AgAuO (Cmme, #67) / GGA-PBEsol / volume: 17 Å3/atom
B2 CuZr, +2% (111) biaxial strain, out-of-plane dimension fixed / EAM (force field) / E_strain: 11.51 meV atom⁻¹ / average of the two in-plane principal stresses (tension taken as positive): 5.258 GPa
CaPPb₂Sb (P3m1, #156) / PET-MAD-S 1.6 (machine-learned potential) / softest optical mode frequency at q = 0 (negative if unstable): 35.63 cm-1
CdSiN2 (P3m1) / optB88-vdW (remark: without LO-TO splitting) / ω_max(Γ): 1041 cm-1
Ag₄CuIn₂Ni (Pmm2, #25) / PW91 / average DOS within approximately ±0.2 eV of the Fermi level: 0.399 states/eV per atom
L10 MnPt, +0.5% (110) biaxial strain / GGA-PBEsol (remark: not the ground state) / volume: 15 Å3/atom; vs experimental value: unstrained MnPt (P4/mmm): volume 13.79 Å³/atom (diffraction)
ordered Cd₀.₅Hg₀.₅Se (P4̄m2, #115), +1% (001) biaxial strain / SevenNet-l3i5+D3(BJ) (machine-learned potential) / volume: 29 Å3/atom
CdPbSeTe (Pmm2) / PBE+D3(BJ) / volume: 38 Å3/atom
stannite copper cobalt germanium sulfide / GGA-PBE (remark: not the ground state) / average DOS within approximately ±0.2 eV of the Fermi level: 0.432 states/eV per atom / spin polarization ratio near the Fermi energy: -46.94 % / max. atomic spin moment ms: 1.822 μB
In3GaSe3S, sheet, +0.75% biaxial strain in its plane / GGA-PBEsol / electron effective mass: 0.18 m0
Ga₂NP (P3m1, #156) / SevenNet-0 (machine-learned potential) / heat of formation: -0.1 eV atom⁻¹
B₅CMg₃ (Amm2, #38), +2.4% (010) biaxial strain / GGA-PBE / lattice parameter along the a axis: 3.600 Å / cell parameter along the b axis: 2.990 Å / lattice constant c: 16.07 Å / density ρ: 2.669 g/cm3 / average distance from each atom to its closest neighbor: 1.982 Å / minimum first-shell distance around B: 1.686 Å